Computed values

Within HSE06 hybrid DFT, Al₃B₃N₃SbP₂ in P31m ((0001) biaxial strain, ε = -0.75%) is found to have an onset of strong absorption (10 per μm) of 3.354 eV, a reflectance at 589 nm of 22.77 %, a refractive index at 589 nm of 2.825, an extinction coefficient at 589 nm of 0.053, a refractive index at 193 nm of 2.471 and an extinction coefficient at 193 nm of 1.651. Li₄ZrS₄ in I4̄2m was studied in r2SCAN meta-GGA, where its hole mass (harmonic mean over directions) equals 1.666 m_e, its shear modulus (Hill average) equals 14.36 GPa, its Young's modulus (Hill average) equals 36.45 GPa, its elastic constant C11 equals 59.14 GPa and its elastic constant C12 equals 12.89 GPa. C₁₈H₈N₄O₂ in C2/m (at a pressure of 6 GPa) was studied in HSE06+D3, where its longest distance from O to its first shell of neighbours equals 1.228 Å and its change in volume equals -17.94 %. Within DFT (PBEsol), Al₂B₄As₃PSb₂ in Cm (uniaxially strained by +3% along [010]) is found to have a calculated smallest direct gap of 0.251 eV. Within WC, CoNiPt₂ in Pmmm (Pmmm atomic arrangement with 50% mixed pairs) is found to have a net magnetic moment of 0.81 μB/atom. Within HSE06 hybrid DFT, SiS₂ in I4̄2d (at a pressure of 6 GPa) is found to have a volume of 19.2 Å³/atom. In the lab, SiS2 (I-42d) at ambient pressure shows a volume of 21.34 Å³/atom (diffraction). Nb4CN3 in Cmmm was studied in PET-MAD-S 1.6 (machine-learned potential), where its bulk modulus equals 261 GPa. Within DFT (PBEsol), Pb₅HgSe₃Te₃ in P3m1 is found to have a volume of 29.6 Å³/atom. Within HSE06+D3(BJ), α-nitrogen (N) (uniaxially strained by -1.2% along [110]) (remark: doubtful) is found to have a hole mass (harmonic mean over directions) of 8.194 m_e. Within r2SCAN meta-GGA, YPt₇ in Fm3̄m is found to have a formation energy of -0.51 eV/atom. Within HSE06 hybrid DFT, Ti₂Cr₂C₃N in R3̄m is found to have a density of states within about 0.2 eV of the Fermi level of 0.279 states/eV per atom. TiVCr₂N₄ in Pmm2 was studied in HSE06 hybrid DFT (remark: doubtful), where its net magnetic moment equals 0.38 μB/atom. Ce₂AgAuSi₂ in P3m1 (uniaxially strained by -4.5% along [11̄00]) was studied in PBEsol+SOC (remark: doubtful: the average over energy may be far from the value at the Fermi level itself, and can even change the other way), where its density of states within about 0.2 eV of the Fermi level equals 2.757 states/eV per atom. BiFeO₃ in R3c was studied in PBEsol+SOC (remark: not the ground state), where its density of states within about 0.2 eV of the Fermi level equals 0.632 states/eV per atom, its largest spin moment on one atom equals 2.782 μB and its largest orbital moment on one atom, in size equals 0.056 μB. When it is measured, the ordered moment is 4.11 μB (rhombohedrally distorted perovskite, single crystal, for Fe). Within DFT (PBEsol), Mg₃La₄Ge in P4/mmm ((110) biaxial strain, ε = +1%) is found to have a volume of 29.1 Å³/atom. Within HSE06+BSE, ceria (CeO₂) in Fm3̄m (remark: doubtful) is found to have a binding energy of the lowest direct exciton of 0.445 eV, an energy of the lowest bright exciton of 3.350 eV and a refractive index at 589 nm with excitons of 2.695. Experiment gives CeO2 (Fm-3m) a refractive index of 2.31 (at 589 nm). Within DFT (PBEsol), KHgSe in C2/m is found to have a bulk modulus of 26 GPa. CdI2-type HfSe₂ was studied in GW (G0W0 from HSE06), where its calculated band gap equals 1.45 eV. When it is measured, the band gap is 1.13 eV (1T octahedral layered). InGa6P7 in I-4m2 (+2% biaxial strain in the (110) plane) was studied in PET-OMat-S (machine-learned potential), where its energy relative to the unstrained cell equals 6.196 meV/atom and its mean in-plane stress, positive in tension equals 2.258 GPa. La₂RuTiO₆ in P4/mmm was studied in r2SCAN meta-GGA, where its density equals 7.036 g/cm³, its mean distance to the nearest neighbour equals 2.102 Å, its lattice constant a equals 3.979 Å, its lattice constant c equals 7.790 Å and its mean distance from the La site to its 9 nearest neighbours equals 2.773 Å. CdNi₃O₄ in Pm3̄n was studied in PBEsol+DMFT, where its largest lasting moment of a d shell in the paramagnet equals 1.805 μB and its largest instantaneous moment of a d shell equals 1.863 μB. AuCuFe2O4 in P-6m2 (+1.2% biaxial strain in the (0001) plane) was studied in PBEsol+DMFT, where its calculated band gap equals 2.30 eV. Within r2SCAN+D3(BJ), HfTiSSe₂Te in Pm ([001], [010] shear strain component = +6.75%) (remark: doubtful: the cells may differ in a second way, such as a distortion that only some of them made, so their differences needn't come from the stated change) is found to have a mean distance to the nearest neighbour of 2.539 Å, a shortest distance from Hf to its first shell of neighbours of 2.494 Å and a longest distance from Hf to its first shell of neighbours of 2.875 Å. Within HSE06+D3(BJ), WV₂S₂Se₄ in P3m1 ([112̄0], [11̄00] shear strain component = +3%) is found to have a net magnetic moment of 0.22 μB/atom. Within mBEEF, Pt2Ni3Pb4 in P3m1 (at 6 GPa) is found to have a density of states within about 0.2 eV of the Fermi level of 0.469 states/eV per atom. Within mTASK, Ba₂IrAu in R3m ((0001) biaxial strain, ε = -2.4%) is found to have a mean Fermi velocity of 2.577 10⁵ m/s. YRuAu in Imma was studied in PET-OMat-S (machine-learned potential), where its shear modulus (Hill average) equals 53.30 GPa, its Young's modulus (Hill average) equals 140.6 GPa, its Poisson's ratio (Hill average) equals 0.319, its longitudinal speed of sound in a polycrystal equals 4.255 km/s, its transverse speed of sound in a polycrystal equals 2.193 km/s and its elastic Debye temperature equals 272.4 K. TiNbV₂N₄ in P4/mmm was studied in r2SCAN meta-GGA (remark: doubtful: a missing or small moment may come from starting with too little spin, or none), where its formation energy equals -1.35 eV/atom. MgAuSn₂ in Cmcm was studied in revTPSS, where its density of states within about 0.2 eV of the Fermi level equals 0.414 states/eV per atom. Within PBEsol+SOC, CoNi2Cu2Al5 in P4mm is found to have a density of states within about 0.2 eV of the Fermi level of 0.345 states/eV per atom, a largest spin moment on one atom of 0.472 μB and a largest orbital moment on one atom, in size of 0.022 μB. LiN3 in R-3m (+2.25% shear strain between [0001] and [1-100]) was studied in DFT (PBEsol), where its energy relative to the unstrained cell equals -0.262 meV/atom and its shear stress equals -0.325 GPa. Within TM, La₃B₂C₂O₂ in C2/m is found to have a calculated band gap of 0.00 eV.